r2SCAN+rVV10 run on Bi4As2Se3 in P-3m1, No. 164 finished: cell volume per atom = 28.1 A^3/atom
hybrid DFT (HSE06) run on ZrP2O6F2 in P-3m1, No. 164 finished: theoretical band gap = 6.01 eV
hybrid DFT (HSE06) run on Bi2Au4O5 in Pnna, No. 52 finished: theoretical band gap = 1.92 eV
DFT (r2SCAN) run on LaGd2Ni9(11-26) surface in R-3m, No. 166 finished: E_surf = 1.65 J/m2
DFT (r2SCAN) run on Li3MgAg6(3 1 -1) surface in P2_1/m, No. 11 finished: E_vac − E_F = 3.79 eV
DFT (r2SCAN) run on InGeO2 in R-3m, (01-15) surface finished: E_surf = 0.32 J/m2
the Bethe-Salpeter equation (on r2SCAN's bands) run on TiSn15H64 in P1, No. 1, gap: HSE06 finished: BSE binding energy of the lowest singlet exciton = 1.977 eV, energy of the first non-dark singlet exciton relative to the lowest singlet = 1977 meV, singlet–triplet energy gap ΔE_ST = 386.7 meV
an optimally tuned hybrid with spin-orbit coupling run on chalcopyrite BeGeN2 finished: theoretical band gap = 4.98 eV; vs observed: BeGeN2 (Pmc21): band gap 4.9 eV (powder, diffuse reflectance)
DFT (r2SCAN) run on WIr2 in Cmcm finished: E_f = -0.34 eV per atom
DFT (r2SCAN) run on Ba8Au5 in C2/m, No. 12 (remark: the magnetic order is undecided) finished: max. atomic moment = 0.03 μB, μ_0M_s = 0.01 T, Fermi-level spin polarization magnitude = 10 %
DFT (r2SCAN) run on Mn2Pd3 in Cmmm finished: density = 9.60 g/cm³, formation energy ΔE_cp relative to the most competing phases = 13 meV per atom, atomization energy per atom = 4.23 eV per atom, density of states at the Fermi energy = 0.34 per eV per atom
DFT (r2SCAN) run on Hf7ZrO16 in P-1, No. 2 finished: density = 9.55 g/cm³, formation energy ΔE_cp relative to the most competing phases = 0 meV per atom, atomization energy per atom = 7.78 eV per atom
r2SCAN+rVV10 run on Hg8Cd3MoTe12(0 1 0) surface in P1, No. 1 finished: E_surf = 0.29 J/m2
hybrid DFT (HSE06) run on NaGaO2 in R-3m, No. 166, neutral O vacancy, O-rich finished: defect formation energy = 5.54 eV
r2SCAN+rVV10 run on AgMg2GaS4 in I-42m, No. 121 finished: net spin moment = 0.00 μB/atom
DFT (r2SCAN) run on hardystonite (Ca2ZnSi2O7), (1 0 2) face finished: E_surf = 1.07 J/m2
r2SCAN+U+rVV10 run on orthorhombic CrVO4 finished: cell volume per atom = 11.3 A^3/atom; vs observed: volume 11.38 Å³/atom (diffraction)
r2SCAN+rVV10 run on chalcopyrite LiInTe2 finished: E_f = -0.75 eV per atom
hybrid DFT (HSE06) run on Bi10Se3 in R-3m, No. 166 finished: theoretical band gap = 0.00 eV
DFT (r2SCAN) run on Nd2MgNi2(2 1 1) surface in P4/mbm, No. 127, spin-paired calculation finished: E_surf = 1.07 J/m2
DFT (r2SCAN) run on Pd2ZnSi in Cmcm, No. 63 finished: density = 8.94 g/cm³, formation energy ΔE_cp relative to the most competing phases = 39 meV per atom, atomization energy per atom = 4.10 eV per atom, density of states at the Fermi energy = 0.23 per eV per atom
r2SCAN+rVV10 run on LaP7 in P2_1/c, No. 14 finished: density = 3.63 g/cm³, formation energy ΔE_cp relative to the most competing phases = -16 meV per atom, atomization energy per atom = 4.17 eV per atom; vs observed: density 3.67 g/cm³ (single crystal, X-ray diffraction)
the study of adsorption in HSE06+D4 (starting from r2SCAN's structures) run on SrPd2Zn2(1 1 4) surface in I4/mmm, No. 139 finished: H adsorption energy (HSE06+D4) = -0.74 eV, E_ads of CO (HSE06+D4) = -1.21 eV, HSE06-D4 adsorption energy of H relative to that of CO = 0.47 eV
r2SCAN+rVV10 run on La3Pd2Tl3 in P-62m, (20-21) surface finished: E_surf = 1.03 J/m2